Simulation summary

compound & space group & experiment & theory & volume per atom [Å3/atom] \\
\hline
MnP-type IrSi & Pnma, #62 & volume 13.99 Å³/atom (diffraction) & r2SCAN & 14.2 \\
BN & P-6m2 & BN (F-43m): volume 5.91 Å³/atom (diffraction) & optB88-vdW & 8.8 \\